At the PET-MAD-S 1.6 (machine-learned potential) level, the (11-20) Ga1 In1 N2 surface (space group No. 156) (8.4 Å film) shows a surface energy of 1.41 J/m2.

At the PBEsol level, an Al atom occupying a Ga lattice site (AlGa) in As1 Ga1 (space group No. 156) (1 in 18) shows a lattice constant a of 4.012 angstrom, a unit-cell edge length c of 6.602 angstrom, an average distance from the dopant site to its 4 nearest neighbors of 2.458 angstrom and a volumetric strain based on volume per atom of 0.024 %.

At the PBE level, a neutral Ti monovacancy (VTi) in Fe1 O3 Ti1 (space group No. 161) (40-atom cell) shows a mean outward NN displacement Δr around the defect of 0.197 angstrom and a maximum displacement of a host atom from its unrelaxed position of 0.269 angstrom.

According to PBEsol, the (010) Nb1 P2 Ta1 surface (space group No. 7) (18.7 Å film) has a work function Φ of 3.97 eV.

At the PBE level, the (11-20) WC-type NbN surface (4.4 Å film) shows a surface energy of 2.88 J/m2.

At the RPBE level, a 2D sheet of Cl6 Cr1 V1 shows a work function Φ of 5.96 eV.

At the PBEsol level, the (100) Au1 O2 Rb1 surface (space group No. 63) (9.4 Å film) shows an electron affinity (EA) of 2.50 eV.

At the HSE06@PBE level, a sheet of Ga2TeSe (space group P63mc) (2 layers) shows a calculated Eg^dir of 1.640 eV. Measurements on GaTe0.5Se0.5 (alloy, monoclinic, C2/m) find a band gap of 1.8 eV (nanostructure, photoluminescence).